{"compound": "In2AlP2As", "space_group": "P3m1", "method": "PET-MAD-S 1.6 (machine-learned potential)", "V/N [A^3/atom]": 24.8}
{"compound": "Pb2TiSnO6", "space_group": "No. 25", "system": "+0.5% (010) biaxial strain", "method": "MACE-MPA-0 (machine-learned potential)", "V/N [A^3/atom]": 13.8}
{"compound": "Ni2GeSi", "space_group": "No. 31", "system": "[100] axis strained uniaxially by +1.5%", "method": "PBE", "V/N [A^3/atom]": 13.0}
{"compound": "Bi3Te2Se", "space_group": "P3m1", "system": "-1% biaxial strain in the (0001) plane", "method": "GFN1-xTB (tight binding)", "V/N [A^3/atom]": 29.3}
{"compound": "SiC", "space_group": "No. 156", "method": "MACE-MPA-0 (machine-learned potential)", "remark": "doubtful: it relaxed to a cell whose proportions differ from the given one's by over 8%", "V/N [A^3/atom]": 10.6, "expt.": "SiC (R3m): volume = 10.33 Å³/atom (diffraction)"}
{"compound": "GeBi3SbS7", "space_group": "No. 156", "system": "-2% (0001) biaxial strain", "method": "LDA", "V/N [A^3/atom]": 22.7}
{"compound": "ScLuAl2O6", "space_group": "P21/c", "system": "at 3 GPa", "method": "PET-MAD-S 1.6 (machine-learned potential)", "V/N [A^3/atom]": 10.8}
{"compound": "HfGeO4", "space_group": "I41/a", "method": "PBEsol", "V/N [A^3/atom]": 10.2, "expt.": "volume = 10.34 Å³/atom (diffraction)"}
{"compound": "GaAlSb2", "space_group": "Cm", "method": "LDA", "V/N [A^3/atom]": 28.3}
{"compound": "WMoSe2Te2", "space_group": "No. 156", "system": "[1-100] axis strained uniaxially by +0.8%", "method": "rev-vdW-DF2", "V/N [A^3/atom]": 23.0}
{"compound": "PbBi2RuO6", "space_group": "No. 25", "method": "PBEsol", "V/N [A^3/atom]": 16.2}
{"compound": "Sc3InGa2N6", "space_group": "No. 5", "method": "r2SCAN", "V/N [A^3/atom]": 11.0}